formula  symmetry  functional  mean atomic volume [A^3/atom]  measured
Ni₄ZnO₅  C2/m  r2SCAN+U  9.3  -
Al₇C₃N₃  P6₃mc  DFT-r2SCAN  11.1  volume = 10.99 Å³/atom (diffraction)
PtIr₄B₂  P-3m1  DFT-r2SCAN  12.3  -
Mn3CoSb2  R3m  DFT-r2SCAN  17.9  -
Ni₃Rb₂Se₄  P6₃/mmc  DFT-PBE  27.0  -
WSe₆ICl₆  P-1  r2SCAN+rVV10  27.6  -
TcVRbO₅  C2/c  r2SCAN+U  14.2  -
HfCdO₃  Pnc2  DFT-PBE  13.1  -
Be₄MgSiP₂  R-3m  DFT-r2SCAN  13.6  -
SnCaF₆  Fm-3m  r2SCAN+U  18.7  -
Os₃Mg₂Li  R-3m  DFT-r2SCAN  15.7  -
FeMnF₆  P2/c  r2SCAN+U  12.6  -